Compound & Space group & System & Functional & Remark & Result & experiment \\
\hline
NbSI₂ & - & two-dimensional crystal & r²SCAN & doubtful & average electron effective mass 0.33 mₑ & - \\
rock-salt HfN & Fm-3m & - & r²SCAN & without LO-TO splitting & ω_max(Γ) 500 1/cm & - \\
hexagonal Mg₂Ni & - & at 15 GPa & GGA-PBE & - & average volume per atom 15 Å^3/atom & Mg2Ni (P6222) at ambient pressure: volume 17.25 Å³/atom (diffraction) \\
hexagonal Hf₃Co₃Ge₂Si & P-6 & - & SevenNet-0 (machine-learned potential) & - & elastic stiffness coefficient c44 66.82 GPa; Poisson's ratio (Voigt–Reuss–Hill average) 0.367; longitudinal acoustic velocity (polycrystalline average) 4.569 km s⁻¹; shear sound speed (polycrystalline) 2.091 km s⁻¹; θ_D from the mean sound velocity 284.5 K & - \\
TiNiSi2 & P4/mmm & +3% uniaxial strain along [001] & GGA-PBEsol & - & average volume per atom 13 Å^3/atom & - \\
tetragonal SrCaTa₂O₆ & I-42m & - & SevenNet-0 (machine-learned potential) & - & average volume per atom 13 Å^3/atom & - \\
wurtzite HgTe & P6₃mc & +0.75% biaxial strain in the (11-20) plane & PET-MAD-S 1.6+D3(BJ) (machine-learned potential) & - & average volume per atom 35 Å^3/atom & unstrained HgTe (F-43m): volume 33.70 Å³/atom (diffraction) \\
B2 CoFe & - & +2% biaxial strain in the (001) plane & SevenNet-l3i5 (machine-learned potential) & - & softest optical mode frequency at q = 0 (negative if unstable) 169.2 1/cm & - \\
tetragonal Ca₂LaTaO₆ & I4/m & - & MACE-MPA-0 (machine-learned potential) & without LO-TO splitting & ω_max(Γ) 795 1/cm & - \\
L10 PtPd & P4/mmm & - & GGA-PBEsol & - & crystal density 16.93 g/cm^3; average nearest-neighbour interatomic distance 2.754 Å; cell length a 2.754 Å; c 3.898 Å; ⟨d_NN⟩ (Pt site, 12-fold coordination) 2.755 Å & - \\
orthorhombic ZrPtGe₂ & Pmn2₁ & +3.6% biaxial strain in the (010) plane, other dimensions held & GGA-PBEsol & - & average nearest-neighbour interatomic distance 2.637 Å; shortest Zr–neighbor distance in the first coordination shell 2.815 Å & - \\
orthorhombic ScBa₂Ag₃O₇ & Pmmm & at 8 GPa & HSEsol & - & calculated bandgap energy 0.0 eV & - \\
ZrSiC2 & R3m & +2.25% uniaxial strain along [0001], other dimensions held & GGA-PBEsol & - & elastic strain energy 7.267 meV atom⁻¹; tension-positive uniaxial stress 7.724 GPa & - \\
monoclinic Se₂S & C2 & -3% biaxial strain in the (001) plane & LDA (VWN) & - & calculated bandgap energy 0.6 eV & - \\
rhombohedral LaNbC₂ & R-3m & - & PET-OMat-S (machine-learned potential) & without LO-TO splitting & ω_max(Γ) 602 1/cm & - \\
cubic Zn₃O₄ & Fd-3m & - & LDA & - & D(E) averaged from about 0.4 eV below to about 0.4 eV above E_F 0.807 states/eV per atom & - \\
trigonal Mg₂Zn₄SSe₅ & P3m1 & -0.8% biaxial strain in the (0001) plane & MACE-MPA-0+D3(BJ) (machine-learned potential) & - & elastic strain energy 1.062 meV atom⁻¹; mean in-plane normal stress in the tension-positive convention -0.922 GPa & - \\
B1 AlN & - & - & GGA-PBEsol & - & Poisson's ratio (Voigt–Reuss–Hill average) 0.167; longitudinal acoustic velocity (polycrystalline average) 11.72 km s⁻¹; shear sound speed (polycrystalline) 7.409 km s⁻¹; θ_D from the mean sound velocity 1200 K & AlN (P63mc): Poisson's ratio 0.24 (ceramic, substrate material), longitudinal speed of sound 10400 m/s (single crystal, thickness extensional mode), Debye temperature 1150 K (298 K); AlN (wurtzite, P63mc): transverse speed of sound 6333 m/s \\
SiO2 & Fddd & - & MACE-MPA-0 (machine-learned potential) & - & average volume per atom 14 Å^3/atom & SiO2 (P3221): volume 12.56 Å³/atom (diffraction) \\
LuAlO3 & P63/mmc & - & r²SCAN & - & average electron effective mass 0.38 mₑ & - \\
monoclinic Ta₂NbW₂C₅ & C2/m & - & LDA & - & D(E) averaged from about 0.2 eV below to about 0.2 eV above E_F 0.411 states/eV per atom & - \\
monoclinic Ta₃VO₁₀ & Pm & +2% uniaxial strain along [100], other dimensions held & PET-OMat-S (machine-learned potential) & - & elastic strain energy 3.806 meV atom⁻¹; tension-positive uniaxial stress 4.127 GPa & - \\
Al2AsSb & R3m & -0.8% biaxial strain in the (0001) plane & HSE06@PBE & - & calculated bandgap energy 1.0 eV & - \\
rhombohedral NaPSSe & R3m & - & GGA-PBE & - & softest optical mode frequency at q = 0 (negative if unstable) -102.0 1/cm; mean high-frequency relative permittivity 14.40; long-wavelength refractive index n_∞ averaged over polarisation directions 3.795 & - \\